Calculated properties

compound, symmetry, system, theory, remark, result, lab value
In₃YO₆, R3, -, DFT (PBEsol), -, ρ 6.719 g/cm^3; mean NN distance 2.137 Å; a 5.558 Å; c lattice constant 14.67 Å; average Y-site bond length (6 nearest neighbors) 2.271 Å, -
ordered W₀.₂₅Mo₀.₇₅, C2/m, "ordered, space group R-3m", EAM (force field), -, energy per atom referenced to the P2/m atomic arrangement 0.382 meV per atom, -
Ge₂C₃, R3m, -, GFN1-xTB (tight binding), -, atomic volume 11.4 Å³ per atom, -
SnHg3S4, P4/mmm, -, DFT-LDA, -, density of electronic states g(E) within roughly 0.2 eV on either side of the Fermi level 0.263 states/eV per atom, -
GeSi₂O₆, C222, -0.5% (001) biaxial strain, DFT-LDA, -, atomic volume 14.3 Å³ per atom, -
Si2CO6, C2, +2% uniaxial strain along [010], DFT (PBE), -, atomic volume 10.8 Å³ per atom, -
TiMo5N6, C2/m, -, DFT (PBEsol), -, density of electronic states g(E) within roughly 0.4 eV on either side of the Fermi level 0.399 states/eV per atom, -
rhombohedral bismuth ferrite, R3c, at a pressure of 10 GPa, DFT (PBEsol), -, volumetric change -7.321 %, -
Al₂AgMn, P4/mmm, same cell size and shape as MnNiAl₂, DFT (PBE), -, mean NN distance 2.488 Å; average Ag-site bond length (12 nearest neighbors) 2.725 Å, -
SrH₄As₂O₈, P-1, -, DFT (PBE), -, atomic volume 12.4 Å³ per atom, -
Zr₂SrBaO₆, Amm2, space group Cm before optimization, r2SCAN meta-GGA, -, calculated minimum direct band gap 4.082 eV, -
Ga₅InP₅As, P3m1, +1% strain applied along the [0001] axis, revPBE, -, atomic volume 23.1 Å³ per atom, -
K3Sb, P63/mmc, -, HSE06 hybrid DFT, -, calculated minimum direct band gap 0.947 eV, "band gap = 1.1 eV (hexagonal, Na3As type, n-type)"
Cd₄Zn₂SeTe₅, Pmm2, +1.6% (010) biaxial strain, PBE0@PBE, -, calculated band gap 1.94 eV, -
AlGa₂N₃, P6₃mc, -, GW (G0W0 from PBE), -, calculated minimum direct band gap 3.850 eV, "AlGa2N3 (alloy, P63mc): band gap = 4.09 eV (film, photoluminescence peak)"
AlB₃N₄, Imm2, -, r2SCAN+rVV10, -, calculated band gap 2.84 eV, -
Au₃Be₄Cd, R3, -, SCAN, doubtful: it includes the strain energy of another functional's geometry, ΔEf -0.20 eV atom⁻¹, -
Ga₄NbSc, F222, -, DFT (PBE), doubtful: it includes the strain energy of another functional's geometry, ΔEf -0.23 eV atom⁻¹, -
CuNb₂, P4/mmm, -, DFT (PBEsol), -, density of electronic states g(E) within roughly 0.2 eV on either side of the Fermi level 0.695 states/eV per atom; avg. Fermi velocity vF 4.455 10⁵ m/s; G_VRH 35.31 GPa; Young's modulus (Voigt–Reuss–Hill average) 98.65 GPa; stiffness matrix element C11 208.6 GPa; stiffness matrix element C12 129.2 GPa, -
RbLaSn2O6, P4/mmm, -, SevenNet-l3i5 (machine-learned potential), -, bulk elastic modulus 145 GPa, -
Te₂Ta₂S₉, Fdd2, -, MACE-MPA-0+D3(BJ) (machine-learned potential), without LO-TO splitting, highest phonon wavenumber at q = 0 (without LO–TO splitting) 358 1/cm, -
Ga2Al4NAs5, P3m1, -, DFT (PBEsol), doubtful: the cell is unstable against strain in DFT, stiffness matrix element C11 23.93 GPa; stiffness matrix element C12 159.1 GPa; stiffness matrix element C13 42.73 GPa; stiffness matrix element C33 166.0 GPa; stiffness matrix element C44 32.21 GPa, -
PdCo₄Fe₅, P4/mmm, "(001) plane strained biaxially by +1%, remaining dimensions unchanged", PET-OMat-S (machine-learned potential), -, strain energy 2.624 meV per atom; ⟨σ∥⟩ (tension positive) 3.431 GPa, -
Ni3S2, R32, -1.6% uniaxial strain along [11-20], WC, -, density of electronic states g(E) within roughly 0.2 eV on either side of the Fermi level 0.380 states/eV per atom; strain energy 1.731 meV per atom; axial stress under uniaxial loading (tensile positive) -2.641 GPa, -